Simulation summary

Calculations on Cu4B4TeSSe6 [P1] with r2SCAN meta-GGA yield a volume of 17 Å³/atom.

With SevenNet-l3i5 (machine-learned potential), we obtain for zirconium silicate [R-3m] a volume of 10 Å³/atom. When ZrSiO4 (I41/amd) is measured, the volume is 10.93 Å³/atom (diffraction).

With rev-vdW-DF2, we obtain for Bi4Se7S [Cm] (-2.4% uniaxial strain along [010]) a volume of 27 Å³/atom.

With r2SCAN+rVV10, we obtain for FeN3O3Br [P63mc] (at 3 GPa) a volume of 15 Å³/atom.

Calculations on C7H4BrNS [P21, No. 4] with SevenNet-0+D3(BJ) (machine-learned potential) yield a volume of 12 Å³/atom.

Calculations on GaIn<sub>2</sub>Te<sub>2</sub>S [P4mm] with vdW-DF-C09 yield a volume of 29 Å³/atom.

Calculations on Mo<sub>3</sub>Cr<sub>4</sub> [C2/m] with PET-OMat-S (machine-learned potential) yield a volume of 13 Å³/atom.

Calculations on Y<sub>2</sub>LaCaTe<sub>4</sub> [P2/m] (uniaxially strained by -0.8% along [001]) with DFT (PBEsol) yield a volume of 30 Å³/atom.

With r2SCAN meta-GGA, we obtain for VTi<sub>3</sub>C<sub>2</sub>P<sub>2</sub> [P-3m1] a volume of 12 Å³/atom.

With r2SCAN+D3(BJ), we obtain for HP1-SiS2 [P21/c] a volume of 23 Å³/atom. In experiments on SiS2 (I-42d), the volume is 21.34 Å³/atom (diffraction).

With r2SCAN+rVV10, we obtain for C<sub>4</sub>Cl<sub>3</sub>CoO<sub>4</sub>Ge [R3] (0.5 GPa) a volume of 18 Å³/atom.

With DFT (PBEsol), we obtain for SrCu2O3 [Pmmn] (+0.8% biaxial strain in the (010) plane) a volume of 13 Å³/atom.

With r2SCAN meta-GGA, we obtain for ordered Mg<sub>0.5</sub>Zn<sub>0.25</sub>Hg<sub>0.25</sub>Te [Amm2] a volume of 33 Å³/atom.

With PET-MAD-S 1.6 (machine-learned potential), we obtain for TlBa<sub>2</sub>SbO<sub>6</sub> [Fm-3m] ((001) biaxial strain, ε = -3%) a volume of 14 Å³/atom.

Calculations on PdPtCo<sub>6</sub> [P4/mmm] (uniaxially strained by +1.2% along [110]) with MACE-MPA-0 (machine-learned potential) yield a volume of 12 Å³/atom.

Calculations on ThRhP [F-43m] with MACE-MPA-0 (machine-learned potential) yield a volume of 21 Å³/atom.